Calculated properties

At the r2SCANh level, monazite-type strontium chromate(VI) (single point on the r2SCAN geometry) shows a computed energy band gap of 3.97 eV. In the lab, it shows a band gap of 2.44 eV.
At the AM05 level, monoclinic AuTeI (space group P21/c, no. 14) (remark: it relaxed far from the starting structure) shows a computed energy band gap of 1.28 eV. As measured, AuTeI (P21/c) has an optical gap of 0.9 eV (approximate value, spectral reflectance).
According to PBE0, orthorhombic barium yttrium gallium telluride Ba2YGaTe5 (space group Cmc21, no. 36) (after r2SCAN+rVV10 structural relaxation) has a computed energy band gap of 1.70 eV. Experimentally, it has a band gap of 1.08 eV (powder, diffuse reflectance).
According to HSEsol, monoclinic CsSbS2 (space group P21/c, no. 14) has a computed energy band gap of 2.64 eV.
At the r2SCAN0 level, 3R-silver indium oxide shows a computed energy band gap of 2.72 eV. Measurements on it find a band gap of 2.05 eV (3-layer polytype, powder, diffuse reflectance).
At the r2SCANh level, β-beryllium diiodide shows a computed energy band gap of 5.23 eV.
According to r2SCAN+rVV10, Th3P4-type La3Te4 has a computed energy band gap of 0.00 eV.
At the DFT (PBEsol) level, γ-copper monochloride shows a computed energy band gap of 0.55 eV. As measured, CuCl (F-43m) has a band gap of 3.4 eV.
At the B3LYP level, ilmenite (iron titanium trioxide) shows a computed energy band gap of 2.63 eV.
According to r2SCAN0, tetragonal bismuth copper selenium oxide (space group P4/nmm, no. 129) (single point on the r2SCAN geometry) has a computed energy band gap of 1.96 eV. In experiments on it, the band gap is 0.82 eV (ZrSiCuAs type).
According to hybrid DFT (HSE06), scheelite-type BaMoO4 (space group I41/a) (on the r2SCAN structure) has a computed energy band gap of 5.58 eV. In experiments on it, the band gap is 4.43 eV (Urbach fit of absorption edge).
According to DFT (PBE), hexagonal zirconium(III) chloride (space group P63/mcm, no. 193) has a computed energy band gap of 0.00 eV.
At the r2SCAN+rVV10 level, Pb4Ga4GeS12 (space group P-421c) shows a computed energy band gap of 2.57 eV. When it is measured, the band gap is 2.35 eV (tetragonal, approximate).
According to PBE0, iridarsenite (IrAs2) (space group P21/c) (on the r2SCAN structure) has a computed energy band gap of 1.94 eV. In experiments on IrAs2 (P21/c), the optical gap is 1.0 eV (300 K, direct, approximate).
At the CAM-B3LYP level, delta-dierbium trisulfide (single point on the r2SCAN geometry) (remark: 4f levels left out) shows a computed energy band gap of 5.10 eV. Measurements on it find a band gap of 2.58 eV (monoclinic, single crystal).
According to revPBE+D3, α-tellurium(IV) oxide (space group P41212, no. 92) has a computed energy band gap of 2.93 eV. Experimentally, TeO2 (P41212) has an optical gap of 3.75 eV (α).
According to MS2, orthorhombic CsPbI2Br (space group Pnma, no. 62) has a computed energy band gap of 1.85 eV.
According to PBE0, tetragonal ADA (monoammonium arsenate) has a computed energy band gap of 7.08 eV.
According to PBE0, trigonal magnesium dibromide (space group P-3m1, no. 164) has a computed energy band gap of 6.48 eV. In the lab, it shows a band gap of 8.2 eV.
According to LC-ωPBE, tetragonal copper iron disulfide (space group I-42d, no. 122) (single point on the r2SCAN geometry) has a computed energy band gap of 6.12 eV. In the lab, it shows a band gap of 0.53 eV.
According to r2SCAN-L, orthorhombic cesium bismuth selenide CsBi3Se5 (space group Pnma, no. 62) has a computed energy band gap of 1.21 eV.
At the r2SCANh level, tetragonal europium(II) tungstate (space group I41/a, no. 88) shows a computed energy band gap of 1.21 eV.
At the r2SCANh level, orthorhombic dicadmium stannate (single point on the r2SCAN geometry) shows a computed energy band gap of 1.90 eV.
According to G0W0@PBE, NaCl-type lithium bromide (single point on the r2SCAN geometry) has a computed energy band gap of 7.36 eV. When it is measured, the band gap is 7.6 eV.